Task: estimate the DFT (PBE) result for W2MoGe3Si3 in Cm (-1.5% biaxial strain in the (001) plane).
Answer: first-shell Si bond distance (max.) 2.725 Å and strain along the (001) plane normal 0.606 %

Q: What does PW91 give for Bi2FeAlO6 in R3 (+3% uniaxial strain along [0001]) (remark: doubtful)?
A: The CBM effective mass is 9.10 mₑ.

Q: What does DFT (r2SCAN) give for a two-dimensional structure of CdF₂?
A: The average nearest-neighbour interatomic distance is 2.256 Å, the vertical height h between the lowest and highest atoms is 1.970 Å, the unit-cell edge length a is 3.516 Å and the mean distance between the fluorine site and the 3 closest atoms is 2.256 Å.

Task: estimate the PET-MAD-S 1.6 (machine-learned potential) result for trigonal InSc₂N₃ in No. 164 (-1.2% biaxial strain in the (0001) plane).
Answer: lowest zone-center optical phonon frequency (negative if imaginary) 137.6 1/cm

Task: estimate the DFT (r2SCAN) result for trigonal Zn₅CdS₆ in No. 156 (at 0.5 GPa).
Answer: directionally averaged hole effective mass (harmonic mean) 0.624 mₑ

Task: estimate the PET-OMAD-S (machine-learned potential) result for rhombohedral WTaGe₂ in No. 166.
Answer: average volume per atom 17.0 Å3/atom

Q: What does DFT (PBE) give for wurtzite BN (-1.2% biaxial strain in the (0001) plane) (remark: without LO-TO splitting)?
A: The highest optical phonon frequency at Γ is 1127 1/cm.
In the lab, unstrained BN (hexagonal layered (h-BN), P63/mmc) shows a highest zone-centre phonon of 1365 cm⁻¹ (powder, Raman spectroscopy).

Q: What does DFT (PBE) give for CuAu-ordered Ga₂PAs (-1% biaxial strain in the (100) plane) (remark: doubtful)?
A: The one-third of the trace of the high-frequency dielectric tensor is 12.44.

Q: What does SCAN give for monoclinic Al₃InAsSb₃ in No. 8 (remark: doubtful: it includes the strain energy of another functional's geometry)?
A: The heat of formation is -0.26 eV per atom.

Task: estimate the SevenNet-0 (machine-learned potential) result for trigonal AlGaN₂ in No. 156 (on the lattice of InAlN2).
Answer: lowest zone-center optical phonon frequency (negative if imaginary) 177.3 1/cm

Q: What does DFT (PBEsol) give for tetragonal Zn₄MgO₅ in No. 119 (+1% biaxial strain in the (110) plane)?
A: The strain along the (110) plane normal is -1.542 %.

Q: What does DFT (PBE) give for zinc-blende SiGe in No. 216 (+1% biaxial strain in the (001) plane)?
A: The calculated VBM–CBM gap is 0.44 eV.
In experiments on Si0.5Ge0.5 (alloy, amorphous), the optical gap is 1.45 eV (film, hydrogenated a-Si,Ge:H, about 50 at.% Ge, glow discharge, Tauc plot).

Q: What does DFT (PBE) give for triclinic In₂CuSe₃Br in No. 1 (+2% uniaxial strain along [100])?
A: The first-shell Br bond distance (max.) is 2.754 Å and the avg. transverse strain εT is -0.596 %.

Task: estimate the GFN1-xTB (tight binding) result for hexagonal PtSe in No. 194.
Answer: average volume per atom 19.8 Å3/atom

Q: What does DFT (PBE) give for tetragonal Cu₂CaSrSe₄ in No. 123?
A: The average volume per atom is 24.5 Å3/atom.

Q: What does optB88-vdW give for tetragonal ZnCdCa₂O₄ in No. 123?
A: The average volume per atom is 12.9 Å3/atom.

Q: What does revPBE give for orthorhombic CoFeB₂ in No. 38?
A: The magnetic moment per atom is 0.21 Bohr magnetons per atom.

Q: What does GW (G0W0 from PBE) give for zinc-blende SiC (-1.5% uniaxial strain along [110])?
A: The calculated Eg^dir is 5.453 eV.
In experiments on unstrained SiC (3C, F-43m), the smallest direct gap is 6.0 eV (298 K).

Task: estimate the hybrid DFT (HSE06) result for a two-dimensional structure of TiO₂.
Answer: electron affinity χ 5.12 eV

Task: estimate the DFT (r2SCAN) result for rhombohedral YLa in No. 160 (-1.5% biaxial strain in the (0001) plane).
Answer: strain along the (0001) plane normal 0.602 %

Q: What does PBE0 give for cubic Ti₂Sc₂O₇ in No. 227 (on the lattice of Yb2Ti2O7)?
A: The calculated VBM–CBM gap is 4.68 eV.

Q: What does DFT (PBEsol) give for ZrO2 in P42/nmc (+1.5% uniaxial strain along [110], other dimensions held)?
A: The average nearest-neighbour interatomic distance is 2.080 Å, the shortest center-to-vertex distance in the Zr coordination polyhedron is 2.080 Å and the first-shell Zr bond distance (max.) is 2.080 Å.

Task: estimate the GW (G0W0 from PBE) result for AlN (+1.6% uniaxial strain along [0001]).
Answer: calculated Eg^dir 5.515 eV
Measurements on unstrained AlN (wurtzite, P63mc) find a band gap of 6.02 eV (298 K).

Q: What does PBE+D3+SOC give for trigonal Te in No. 152 (+1% biaxial strain in the (0001) plane)?
A: The average volume per atom is 34.3 Å3/atom.
In experiments on unstrained Te (P3121), the volume is 33.94 Å³/atom (diffraction).

Q: What does DFT (PBEsol) give for GaSb in P4/mmm (at 1.5 GPa)?
A: The lowest zone-center optical phonon frequency (negative if imaginary) is 39.26 1/cm.

Task: estimate the LDA+U result for tetragonal Sn₂PbBaO₆ in No. 107 (on the lattice of BaPbTi2O6) (remark: doubtful).
Answer: directionally averaged hole effective mass (harmonic mean) 1.035 mₑ

Task: estimate the r2SCAN+rVV10 result for rhombohedral VTi₂Zr₂N₅ in No. 166 (-1.6% biaxial strain in the (0001) plane).
Answer: mean density of states in a window of roughly ±0.2 eV centred on EF 0.416 states/eV per atom

Q: What does MACE-MPA-0 (machine-learned potential) give for Mg6CdZnS8 in Cmmm?
A: The lowest zone-center optical phonon frequency (negative if imaginary) is 54.37 1/cm.

Q: What does MACE-MPA-0 (machine-learned potential) give for orthorhombic Hg₂CdS₃ in No. 44?
A: The isotropic shear modulus μ (Hill approximation) is 15.01 GPa, the Young's modulus E in the Hill approximation is 40.88 GPa, the VRH Poisson's ratio is 0.362, the polycrystalline longitudinal sound velocity is 3.322 km s⁻¹, the transverse elastic wave velocity in the polycrystal is 1.545 km s⁻¹ and the ΘD (elastic) is 173.0 K.

Task: estimate the DFT (PBE) result for orthorhombic SnPbO₃ in No. 38 (remark: without LO-TO splitting).
Answer: highest optical phonon frequency at Γ 603 1/cm

Task: estimate the SevenNet-l3i5 (machine-learned potential) result for hexagonal Zr₃Ta₂C₅ in No. 187.
Answer: isotropic shear modulus μ (Hill approximation) 46.55 GPa, Young's modulus E in the Hill approximation 131.3 GPa, elastic constant C11 375.1 GPa, elastic constant C12 177.3 GPa, elastic constant C13 136.5 GPa and elastic constant C33 555.3 GPa

Q: What does PBE+U give for tetragonal NiLi₅OF₅ in No. 123?
A: The largest local spin magnetic moment μ_spin is 1.760 μ_B.